Calculated properties

r²SCAN gives TiRuP (P$\bar{6}$2m) a cell parameter a of 6.223 Å and a lattice constant c of 3.663 Å. As measured, it has a = 6.303, c = 3.567 Å.
r2SCAN+rVV10 predicts that the reaction MoOCl4 → MoOCl3* + Cl* at a full inhibitor layer of bis(dimethylamino)dimethylsilane (bound by SiMe2(NMe2)2 → SiC6H17N2* + ½ H2; 2.0 per nm²), less one molecule per cell, on bare molybdenum(110) (1.54 nm² supercell) (remark: not checked against measurements) has an E$_{TS}$ − E(separated reactants) of -6.58 eV and a ΔE‡ (from the adsorbed state) of 0.04 eV.
HSE06-D3(BJ)//r2SCAN+rVV10 gives the reaction O-H* + Mo(NtBu)2(NMe2)2 → O-Mo(NtBu)2(NMe2)* + HNMe2 (Mo(NtBu)2(NMe2)2 = bis(tert-butylimido)bis(dimethylamido)molybdenum) at a full inhibitor layer of (dimethylamino)trimethylsilane (bound by SiMe3(NMe2) + H* → SiC3H9* + C2H7N; 2.8 per nm²), less one molecule per cell, on a-SiO$_{2}$ (4.1 OH/nm²) (1.45 nm² supercell) (remark: not checked against measurements; one patch of a glass that a learned potential made; the slab has a lower form) an E$_{TS}$ − E(separated reactants) of -0.65 eV, a ΔE‡ (from the adsorbed state) of 0.19 eV, a reaction energy before product desorption, relative to the separated reactants of -1.25 eV and a ΔE, separated reactants → separated products of -0.79 eV.
HSE06-D3(BJ)//r2SCAN+rVV10 predicts that the reaction Zr* + F* + CF3COOH(g) → Zr(CF3COO)* + HF(g) at a top Zr atom (originally bonded to 6 F) on (100) surface of β-ZrF$_{4}$ (1.54 nm² surface cell) (remark: not checked against measurements) has a reaction energy for uptake of the ligand of -0.37 eV.
HSE06 on r2SCAN geometries predicts that a Ga atom (bonded to 4 O at 1.84 to 1.90 Å) in Ga$_{2}$O$_{3}$ (amorphous) (quenched, defect-free, sample ID 3) (remark: such values missed their lab check; a learned potential made the glass; the sign means little, as η is near 1) has a C_Q(⁷¹Ga) of 15.7 MHz.
r2SCAN+rVV10 gives the reaction N-H* + HfCl4 → N-HfCl3* + HCl on β-Si$_{3}$N$_{4}$(0001) with mixed OH/NH termination (6.0 and 6.0 groups per nm², respectively) (1.50 nm² supercell) (remark: other bonds change too; the slab has a lower form) a partial charge of the reacting N atom at the transition state from Bader analysis of -2.16 e, a partial charge of the reacting H atom at the transition state from Bader analysis of 0.40 e, a partial charge of the reacting Hf atom at the transition state from Bader analysis of 2.56 e and a partial charge of the reacting Cl atom at the transition state from Bader analysis of -0.51 e.
HSE06 on r2SCAN geometries gives an O atom (bonded to 2 In and 1 Zn at 1.92 to 2.06 Å) in amorphous InGaZnO$_{4}$ with a low mass density of 4.75 g cm⁻³ (quenched, defect-free, sample ID 1) (remark: such values missed their lab check; a learned potential made the glass) a ¹⁷O quadrupole coupling C_Q (eQV_zz/h) of 5.19 MHz.
r2SCAN on r2SCAN+rVV10 geometries predicts that a Si atom (bonded to F and 3 C) of intact adsorbed SiMe3F on Ru(0001), with a quarter layer of O in hcp hollows (2×2) (coverage 0.99 per nm²) has a net Bader charge of the silicon atom in the ground state of 2.90 e.
r2SCAN-D4/SMD//B3LYP-D4 gives the aqueous cleavage of the Si-Si bond of SiH2(OH)-Si(SiH3)3 (a cluster model of silicon) by OH⁻ (3 further explicit waters, etchant at 1 mol/L, associative path) (remark: this method missed its lab check; the change with temperature is unreliable) a log10 of the per-bond transition state theory rate in s⁻¹ at 80 °C in 1 M etchant of 4.1.
ωB97M-V//ωB97X-D3(BJ) predicts that gaseous Mo(PhEt)(CO) (name: carbonyl(ethylbenzene)molybdenum) has a Mo-centred 4d character of the orbital holding the additional electron in the structurally relaxed anion of 42 %, a C-centred 2p character of the orbital holding the additional electron in the structurally relaxed anion of 39 %, an O-centred 2p character of the orbital holding the additional electron in the structurally relaxed anion of 12 %, a fraction of the excess-electron orbital not spanned by the occupied free-atom shells at the anion equilibrium geometry of 6 % and a root-mean-square orbital radius r$_{rms}$ of the excess electron (relaxed anion) of 2.0 Å.
PBEsol predicts that (Zn, Ta) co-doped rutile TiO$_{2}$ with 1 Zn and 2 Ta on Ti sites in 8 formula units (clamped single-domain crystal at 0 K, lowest-energy atomic arrangement found, optimized at zero stress, space group Imm2, referred to ideal rutile axes a ≤ b) (remark: the same calculation in r2SCAN+rVV10 missed its lab check; functionals disagree on whether it's polar; the cell is polar, so this may be a frozen ferroelectric's response; undoped rutile TiO2 comes out much too soft) has a lowest principal static dielectric constant of 106, a middle eigenvalue of the static dielectric tensor of 200 and a largest principal static dielectric constant of 270.
B3LYP-D4/C-PCM predicts that the first transition state in the aqueous cleavage of the Ge-N bond of Ge(OH)3-NHGe(OH)3 (a cluster model of the oxidised surface of a nitride of Ge) by OH⁻ (3 further explicit waters, etchant at 1 mol/L, associative path; at this point: Ge-O forms and H transfer) has a length of the Ge–N bond to the leaving group of 1.841 Å, a magnitude of the unstable-mode frequency of 631 cm^-1, a r(Ge–O, forming) of 2.074 Å and a ∠(incoming group···central atom–leaving group) of 90 degrees.
RPBE gives oxygen vacancy near the a-HfO$_{2}$/a-InGaZn$_{4}$O$_{7}$ interface (1.8 Å into the amorphous InGaZn4O7 from interface 1, total charge 0, reaction: the O vacancy + H2 → 2 H on its cations) (remark: one path at one site in one model; not checked against measurements) an energy of the final state with respect to the neutral site plus free H$_{2}$ of 1.40 eV.
PBEsol gives lutetium-doped tetragonal HfO$_{2}$ (space group P42/nmc) with Lu on 18.8% of its cation sites and compensating vacancies on 4.69% of its O sites (fully relaxed, single Hf$_{26}$Lu$_{6}$O$_{61}$ SQS) (remark: not checked against measurements; the tetragonal cell is distorted, and is tetragonal only on average; nearer to cubic than to tetragonal) a shortest pseudocubic lattice parameter of 5.094 Å, an intermediate pseudocubic lattice parameter of 5.097 Å and a longest pseudocubic lattice constant of 5.098 Å.
PBE0-D3(BJ)//ωB97X-D3(BJ) predicts that the removal of OH from gaseous ZrF(OH)$_{2}$ to leave ZrF(OH) (remark: not checked against measurements; a ground state's spin is unsure) has a bond strength (BDE, 0 K) of 5.57 eV.
ωB97M-V/SMD//B3LYP-D4 with 12 explicit outer waters gives TiOF$_{2}$(OH)$_{2}$²⁻ (aq) (square pyramidal, singlet) a total intrinsic atomic orbital (IAO) charge on the outer waters of -0.65 e.
LDA predicts that antipolar orthorhombic Pbca Hf$_{0.5}$Zr$_{0.5}$O$_{2}$ (film constrained in plane to the (001) net of the polar phase, biaxially strained by -2%, own lowest-energy orientation, alloy modeled by one Hf$_{16}$Zr$_{16}$O$_{64}$ SQS) (remark: not checked against measurements) has a ΔE vs. polar Pca21 film of -46.4 meV per formula unit.
HSE06-D3(BJ)//r2SCAN+rVV10 gives the reaction O-H* + Ru(EtCp)2 → O-Ru(EtCp)* + EtCpH (Ru(EtCp)2 = bis(ethylcyclopentadienyl)ruthenium) at a full inhibitor layer of aniline (bound by aniline + OH* → C6H6N* + H2O; 2.7 per nm²), less one molecule per cell, on a-TiO$_{2}$ (4.1 OH/nm²) (1.46 nm² supercell) (remark: not checked against measurements; one patch of a glass that a learned potential made) a reaction energy before product desorption, relative to the separated reactants of -0.44 eV.
PBE0-D3(BJ) gives the gas-phase reaction InMe2(O2CH) → InHMe2 + CO2 (remark: not checked against measurements) a ΔH^‡(298 K), single step of 139.2 kJ mol⁻¹ and a single-step entropy of activation, ΔS‡, at 298 K and 1 bar of 5 J/(mol K).
HSE06 gives an oxygen interstitial adjacent to hydrogen in an interstitial position in sapphire (aluminum oxide) (charge 0, spin 1/2, about C1 symmetry, nucleus: O with 4 Al at 1.84 to 2.00 Å, 2.18 Å from the atom with the most spin) (remark: this charge is never the stable one) a ¹⁷O isotropic hyperfine coupling constant of -27.6 MHz, an electron–nuclear dipolar coupling constant T for ¹⁷O (A∥ = A$_{iso}$ + 2T) of -8.22 MHz, a ¹⁷O NQCC of 1.97 MHz, a η$_{EFG}$ of 0.71, a Voronoi atomic spin population ρ of 0.044 electrons and a net s-electron spin within the atom's projector augmented-wave sphere of 0.003 electrons.
ωB97M-V//PBE0-D3(BJ) predicts that the gas-phase reaction P(NHtBu)3 → P(NH2)(NHtBu)2 + Me2C=CH2 (remark: not checked against measurements) has a reaction enthalpy change, ΔH$_{rxn}$ (298 K) of 66.7 kJ mol⁻¹, a reaction Gibbs free energy at 298 K and 1 bar of 5 kJ mol⁻¹, a reaction Gibbs free energy at 500 K and 1 bar of -39 kJ mol⁻¹ and a reaction Gibbs free energy at 700 K and 1 bar of -83 kJ mol⁻¹.
optB86b-vdW predicts that a parallel-aligned BN homobilayer undergoing in-plane interlayer translation from Ab Bc to Ab Ca registry (1 GPa pressure applied perpendicular to the layers, first letter is the lowest site, anion sites in capitals) (remark: the same calculation in r2SCAN+rVV10 missed its lab check; sensitive to the choice of valence shells) has a width of a shear stacking boundary according to the Frenkel-Kontorova model of 5.95 nm.
harmonic transition-state theory on rev-vdW-DF2 predicts that dissociation of adsorbed CH$_{2}$C into CHC* and H* on Si-terminated CoSi$_{2}$(111) (remark: this method missed its lab check on barriers) has a log10(k$_{f}$/s⁻¹) at 200 °C of 2.0, a log10(k$_{f}$/s⁻¹) at 300 °C of 3.8, a log10(k$_{f}$/s⁻¹) at 400 °C of 5.0 and a common logarithm of the rate constant of the back reaction in s⁻¹ per site, at 300 °C and unit coverages of 4.4.
ωB97X-D3(BJ) gives gaseous Ti(OMe)2⁺ (doublet, cation of: dimethoxotitanium) a zero-point energy E$_{ZP}$ of 2.292 eV.